Calculated properties

monoclinic ZrTiSSe3 [No. 6], uniaxial strain ε = +0.5% along [001]; r²SCAN+rVV10; V/N 23.3 Å³ per atom
orthorhombic W2Ru5Co [No. 38]; MACE-MPA-0 (machine-learned potential); B_0 345 GPa
rhombohedral VCoNiSi3 [No. 160], uniaxial strain ε = +0.75% along [1-100]; r2SCAN; 50th-percentile optical transition energy 2.595 eV; strain energy E_s 0.655 meV atom⁻¹; axial stress under uniaxial loading (tensile positive) 2.131 GPa
trigonal TiTaSTe3 [No. 156], keeping the ZrTaSTe3 lattice; r²SCAN+D3(BJ); density of states within about 0.2 eV of the Fermi energy 0.641 states/eV per atom
orthorhombic CrIr3 [No. 63]; r2SCAN; V/N 13.5 Å³ per atom
monoclinic BaSrMgGa2Bi4 [No. 8]; r2SCAN; formation energy -0.56 eV/atom
C18H12CuS12 [P-1], +0.75% biaxial strain in the (010) plane; rVV10; V/N 12.7 Å³ per atom [experiment: unstrained C18H12CuS12 (P-1): volume 12.90 Å³/atom (293 K, diffraction)]
rhombohedral Sr2RhAl [No. 160]; r2SCAN; V/N 33.3 Å³ per atom
Ni3P2 [P-4m2], +2% uniaxial strain along [100]; SevenNet-l3i5 (machine-learned potential); V/N 12.3 Å³ per atom
cubic Cs2LiSbCl6 [No. 225]; HSE06; isotropic Poisson ratio (VRH) 0.287; longitudinal sound velocity v_l (polycrystalline) 3.090 km/s; transverse elastic wave velocity in the polycrystal 1.689 km/s; Debye temperature derived from elastic moduli 181.4 K
SiTe2 [Pa-3], -1.6% uniaxial strain along [111]; r2SCAN; lattice parameter a 6.783 Å; density 6.030 g/cc; average nearest-neighbor distance ⟨d_NN⟩ 2.773 Å; minimum first-shell coordination distance d_min of Te 2.766 Å; largest Te–ligand distance in the first coordination shell 3.366 Å; average transverse strain 0.532 % [experiment: unstrained SiTe2 (CdI2 type, P-3m1): density 4.39 g/cm³ (pycnometry)]
tetragonal Mn8Ge [No. 139]; HSEsol; density of states within about 0.2 eV of the Fermi energy 0.514 states/eV per atom
tetragonal Ti2Rh4Ni2B [No. 139]; LDA (remark: doubtful: it includes the strain energy of another functional's geometry); formation energy -0.64 eV/atom
monoclinic Ti3NbFe [No. 12]; MACE-MPA-0 (machine-learned potential) (remark: without LO-TO splitting); highest phonon wavenumber at q = 0 (without LO–TO splitting) 262 1/cm
tetragonal CsO2 [No. 139], (001)-plane biaxial strain: +2.4%; r2SCAN (remark: doubtful: the average over energy may be far from the value at the Fermi level itself, and can even change the other way); density of states within about 0.2 eV of the Fermi energy 2.340 states/eV per atom
tetragonal Zr3Rh4Ni [No. 123]; r2SCAN; V/N 16.3 Å³ per atom
In5N3As2 [R3m]; r2SCAN; lattice parameter a 3.809 Å; c-axis lattice parameter 48.07 Å; density 6.316 g/cc; average nearest-neighbor distance ⟨d_NN⟩ 2.286 Å
C4H5BrN2O [P-1], at 2 GPa; rVV10; calculated E_g^dir 3.375 eV
Pt3PdGe4 [Pm], on the lattice of Pt3NiGe4; r²SCAN+rVV10; density of states within about 0.2 eV of the Fermi energy 0.232 states/eV per atom
orthorhombic Lu2SSe2 [No. 71]; AM05; electron band mass 0.35 m0
trigonal BaLuP2O8 [No. 164]; HSE06; density of states within about 0.4 eV of the Fermi energy 0.663 states/eV per atom
triclinic As5P3 [No. 1], P1 ordered phase, 42% dissimilar pairs; Hartree-Fock (remark: doubtful: it includes the strain energy of another functional's geometry); relative energy vs. the P1 ordering with 75% heteroatomic pairs -13.80 meV atom⁻¹
tetragonal TiIr2Ga [No. 139]; PBEsol; density of states within about 0.2 eV of the Fermi energy 0.254 states/eV per atom; mean Fermi velocity ⟨v_F⟩ 7.358 10⁵ m/s; Hill-averaged shear modulus G_H 113.4 GPa; VRH Young's modulus 296.2 GPa; c11 366.4 GPa; c12 205.1 GPa
rhombohedral COTe [No. 160]; HSE06+D3; calculated E_g^dir 4.149 eV; m_h* (harmonic average over directions) 1.732 m0